Computed values

cubic In₂Ni (Fm3̄m), -1% biaxial strain in the (001) plane / SevenNet-l3i5 (machine-learned potential) / V/N: 20.1 Å³ per atom
In3GaAl2P2As4 (P1) / LDA / V/N: 23.9 Å³ per atom
monoclinic Ga₂Ca₃As₄ (C2/c) / PBEsol+D3 / V/N: 23.3 Å³ per atom
trigonal Al₂CuPt₃ (P3m1) / HSE06 / V/N: 14.7 Å³ per atom
orthorhombic AlRuZr (Cmcm) / HSE06 / V/N: 17.0 Å³ per atom
orthorhombic B₅N₃PAs (Imm2), +3% biaxial strain in the (100) plane / PET-OMAD-S (machine-learned potential) / V/N: 8.6 Å³ per atom
orthorhombic AgAu (Pmmn) / r2SCAN-L / V/N: 17.9 Å³ per atom
trigonal Ge₂Si (P3̄m1), +1.5% biaxial strain in the (0001) plane / PET-MAD-S 1.6 (machine-learned potential) / V/N: 22.4 Å³ per atom
tetragonal Au₂MgCaSi (I4̄m2) / PBEsol / V/N: 20.2 Å³ per atom
Heusler AlPd₂Zr (Fm3̄m) / PET-OMat-S (machine-learned potential) / V/N: 16.8 Å³ per atom
orthorhombic AlZn₂Mn₃ (Cmmm) / PBEsol / V/N: 12.7 Å³ per atom
NbPt2 (Immm), -1.6% biaxial strain in the (001) plane / PBEsol / V/N: 15.2 Å³ per atom [experiment: unstrained NbPt2 (Immm): volume = 15.60 Å³/atom (diffraction)]
rhombohedral La₂ZnTiO₆ (lanthanum zinc titanate) (R3̄) / LDA / V/N: 11.8 Å³ per atom [experiment: La2ZnTiO6 (P21/c): volume = 12.33 Å³/atom (diffraction)]
Nb2WTiSi4 (Pmm2) / PBEsol / V/N: 15.1 Å³ per atom
HfZrSn2S8 (I-4m2) / rev-vdW-DF2 / V/N: 23.8 Å³ per atom
cubic Cu₃As (tricopper arsenide) (Pm3̄m) / SevenNet-l3i5 (machine-learned potential) / V/N: 23.3 Å³ per atom [experiment: Cu3As (P-3c1): volume = 13.48 Å³/atom (diffraction)]
rhombohedral In₃Sc₃BN₇ (R3m) / r²SCAN / V/N: 11.1 Å³ per atom
Y2O2ClBr (P4mm) / MACE-MPA-0 (machine-learned potential) (remark: doubtful: it relaxed to a cell whose proportions differ from the given one's by over 8%) / V/N: 20.8 Å³ per atom
Ga2S2Se (Cc), -1% biaxial strain in the (001) plane / PET-OMat-S (machine-learned potential) / V/N: 24.0 Å³ per atom
monoclinic NbTlOBr₄ (C2), at 3 GPa / rVV10 / V/N: 25.0 Å³ per atom
monoclinic AgBS₂ (C2/c) / HSE06 (remark: doubtful: it relaxed to a cell whose proportions differ from the given one's by over 8%) / V/N: 21.4 Å³ per atom
cubic PO₂ (Im3̄) / rVV10 / V/N: 15.0 Å³ per atom
tetragonal ZnCu₂Sc₃ (P4/mmm), -0.5% uniaxial strain along [110] / MACE-MPA-0 (machine-learned potential) / V/N: 17.7 Å³ per atom
Rb2HI (P4/mmm) / PBEsol / V/N: 42.2 Å³ per atom